DFT (PBEsol) predicts that thortveitite-type Mg2As2O7 (space group C2/m) (-1.6% uniaxial strain along [100]) (remark: without LO-TO splitting) has a top zone-centre optical mode of 978 cm^-1. Measurements on unstrained Mg2As2O7 (C2/m) find a highest zone-centre phonon of 1006 cm⁻¹ (powder, highest infrared absorption maximum).
MACE-MPA-0+D3(BJ) (machine-learned potential) gives ordered AlSb₀.₂₅As₀.₇₅ (space group #215) (remark: without LO-TO splitting) a top zone-centre optical mode of 338 cm^-1.
r²SCAN+rVV10 gives Ta2W (space group Fmmm) (+1.5% uniaxial strain along [100]) a DOS within ~0.2 eV of EF of 0.877 states/eV per atom and an average electron speed at the Fermi level of 5.815 10⁵ m/s.
WC predicts that CoCu (space group R-3m) has a ΔE relative to P-6m2 of -12.96 meV atom⁻¹, a Poisson's ratio (Voigt–Reuss–Hill average) of 0.322, an isotropic aggregate VP of 5.804 km s⁻¹, a transverse sound velocity vt of the polycrystalline aggregate of 2.971 km s⁻¹ and a θD^el of 446.1 K.
DFT-LDA predicts that PbRuPAs (space group #156) has a calculated energy gap of 0.00 eV.
SevenNet-0 (machine-learned potential) gives HfTiSe4 (space group Pc) a lowest optical phonon frequency at Γ (imaginary shown as negative) of 33.86 cm^-1.
PET-OMat-S (machine-learned potential) predicts that RuNiSi₂ (space group #31) has a formation energy from the elements of -0.55 eV/atom.
DFT (PBE) predicts that CuPt-ordered InGaAs2 (space group R3m) (+0.5% biaxial strain in the (0001) plane) has a calculated energy gap of 0.00 eV. Experiment gives unstrained Ga0.5In0.5As (alloy, F-43m) a band gap of 0.75 eV.
PET-MAD-S 1.6 (machine-learned potential) predicts that Ca₄PdO₆ (space group #167) (-2.4% biaxial strain in the (0001) plane) has a mean atomic volume of 12.2 A^3/atom.
DFT-LDA gives a nanosheet of VNi₃Te₈ (+0.75% biaxial strain in its plane) a magnetic moment of 0.09 μB/atom.
optB88-vdW predicts that WMoS2Se2 (space group P3m1) (+1% biaxial strain in the (0001) plane) (remark: doubtful: the k-points may have missed a band edge, or a crossing of bands) has a conduction-band effective mass of 0.56 mₑ.
DFT (PBEsol) gives Al2PSb (space group P3m1) (-1.5% uniaxial strain along [11-20], other dimensions held) an energy difference ΔE with respect to the unstrained lattice of 2.038 meV atom⁻¹ and an axial stress under uniaxial loading (tensile positive) of -1.799 GPa.
MACE-MPA-0 (machine-learned potential) predicts that Sr₂ZrTiO₆ (space group #38) (started as Cm) has a formation energy from the elements of -3.31 eV/atom.
PET-OMAD-S+D3(BJ) (machine-learned potential) predicts that Sc₂GaAl₃N₆ (space group #8) has a formation energy from the elements of -1.43 eV/atom.
PBE+D3(BJ) gives CaBrCl (space group P2/m) (+1.2% biaxial strain in the (001) plane) a conduction-band effective mass of 0.80 mₑ.
rev-vdW-DF2 gives PbSnI₆ (space group #146) (-2.4% uniaxial strain along [11-20]) (remark: doubtful) a conduction-band effective mass of 0.82 mₑ.
PW91 predicts that zinc-blende ZnS (-1.6% uniaxial strain along [001]) has a calculated energy gap of 1.95 eV. In the lab, unstrained ZnS (cubic, F-43m) shows a band gap of 3.68 eV (298 K).
PBE0 gives zinc-blende aluminum phosphide (space group #216) (+0.75% shear strain between [110] and [001]) a calculated minimum direct band gap of 5.077 eV. Measurements on unstrained AlP (F-43m) find a smallest direct gap of 3.62 eV.
RPBE gives InAlAsBi (space group #25) (-3% biaxial strain in the (100) plane) an energy difference ΔE with respect to the unstrained lattice of 16.25 meV atom⁻¹ and an average of the two in-plane principal stresses (tension taken as positive) of -2.643 GPa.
DFT-LDA predicts that SbTaO4 (space group Cmmm) has a conduction-band effective mass of 0.39 mₑ.
DFT (PBEsol) gives IrCoSi4 (space group R-3m) (at 16 GPa) a DOS within ~0.4 eV of EF of 0.296 states/eV per atom.
PBE+D3(BJ) gives Hf2Mo2Se5Te3 (space group P3m1) a DOS within ~0.4 eV of EF of 0.402 states/eV per atom.
PET-MAD-S 1.6 (machine-learned potential) gives NaCl-type tin monophosphide (+4.5% uniaxial strain along [001]) a mean atomic volume of 22.0 A^3/atom.
DFT (PBEsol) predicts that Ta₂Nb₂WC₅ (space group #166) (+2% biaxial strain in the (0001) plane) has a (0001) out-of-plane strain of -1.544 %.